Simulation summary

When ZrSnHf2O8 [Cmmm] (1 + 1 superlattice) is calculated with PBE, the electron band mass is 0.60 m₀.

We ran LDA on In₂GaAlAs₂P₂ [Pmm2] (superlattice with a 1 + 1 repeat) and found that its density is 4.764 g/cm3, its mean distance to the closest neighbouring atom is 2.430 Å, its unit-cell parameter a is 4.030 Å, its unit-cell parameter b is 8.115 Å, its c is 5.735 Å and its average nearest-neighbor distance around As (CN = 4) is 2.509 Å.

We ran revPBE+D3(BJ)-ATM on a two-dimensional (2D) nanosheet of Y₂Te₂Se (parallel-stacked bilayer, Te on top of Y) and found that its bilayer binding energy is 0.471 J m⁻².

When BaAsBr [Cc] is calculated with SevenNet-l3i5 (machine-learned potential), the formation energy is -1.1 eV/atom.

When SnGeSeS [Cm] (superlattice with a 2 + 2 repeat) is calculated with PBEsol, the average nearest-neighbor distance around Se (CN = 6) is 2.890 Å and the average nearest-neighbor distance around S (CN = 6) is 2.858 Å.

When PdCo4 [C2/m] is calculated with PBEsol, the density of states within about 0.4 eV of the Fermi energy is 1.054 states/eV per atom, the degree of spin polarisation around EF is -64.73 % and the largest on-site spin moment is 1.761 Bohr magnetons.

When a two-dimensional (2D) nanosheet of MoTe₂ (molybdenum ditelluride) (double layer, 180° relative rotation, Te facing a hollow of the other layer) is calculated with PBEsol, the ionization energy is 4.0 eV.

We ran PET-OMat-S+D3(BJ) (machine-learned potential) on a two-dimensional (2D) nanosheet of InTe (indium monotelluride) (double layer, interlayer rotation 180°, Te–Te eclipsed across the interface) and found that its bilayer binding energy is 0.177 J m⁻².

We ran LDA on TaMoSe₂S₂ [P3m1] (superlattice with a 4 + 4 repeat) and found that its density of states within about 0.4 eV of the Fermi energy is 0.365 states/eV per atom.

When CoNiAsP [P3m1] (superlattice with a 1 + 1 repeat) is calculated with PBE, the density of states within about 0.4 eV of the Fermi energy is 0.635 states/eV per atom and the maximum phonon frequency at Γ (simulation cell) is 302.5 cm^-1.

When GaSbAl₂N₂As₂ [P3m1] (superlattice with a 1 + 1 repeat) is calculated with MACE-MPA-0 (machine-learned potential), the formation energy is -0.2 eV/atom.

We ran r2SCAN+rVV10 on a two-dimensional (2D) nanosheet of WS₂ (tungsten disulfide) (double layer, interlayer rotation 180°, S–S eclipsed across the interface) and found that its calculated minimum direct band gap is 1.975 eV.

When a two-dimensional (2D) nanosheet of InSe (indium monoselenide) (bilayer, one layer rotated by 180°, Se directly above In) is calculated with PBE+D3(BJ), the conduction band minimum below the vacuum level is 4.6 eV.

We ran r2SCAN on Mg₃Zn₃SSe₅ [Cm] (superlattice with a 1 + 1 repeat) and found that its harmonic mean of the directional hole effective masses is 0.420 m₀.

When CdAl2S4 (I-4) is measured, the volume is 22.82 Å³/atom (diffraction). We ran SevenNet-0 (machine-learned potential) on defect chalcopyrite cadmium thioaluminate and found that its cell volume per atom is 23 A^3/atom.

When a sheet of Sb2Te3 is calculated with r2SCAN, the conduction band minimum below the vacuum level is 4.1 eV.

When Al₂SbAs [P-4m2] (superlattice with a 4 + 4 repeat) is calculated with PET-OMAD-S+D3(BJ) (machine-learned potential), the cell volume per atom is 25 A^3/atom.

We ran PBE+D3(BJ) on a sheet of ZrSSe (two layers, turned 180°, S over S) and found that its calculated electronic band gap is 0.5 eV.

We ran WC on NiMn [P-6m2] (remark: doubtful) and found that its density of states within about 0.4 eV of the Fermi energy is 1.485 states/eV per atom.

We ran r2SCAN on Sr₄As₂O [I4/mmm] and found that its cell volume per atom is 28 A^3/atom.

We ran MACE-MPA-0 (machine-learned potential) on Ge₂SnSiO₈ [P1] (superlattice with a 2 + 2 repeat) and found that its cell volume per atom is 17 A^3/atom.

When Fe₂MnCoB₄ [Pm] (superlattice with a 1 + 1 repeat) is calculated with PBE, the net spin moment is 0.5 μ_B/atom.

We ran r2SCAN on CsRbCu₂S₄ [Amm2] (superlattice with a 3 + 3 repeat) and found that its cell volume per atom is 34 A^3/atom.

When a two-dimensional (2D) nanosheet of SnBiSbS₄ (double layer, interlayer rotation 180°, S–S eclipsed across the interface) is calculated with PBE (remark: doubtful), the ionization energy is 5.8 eV.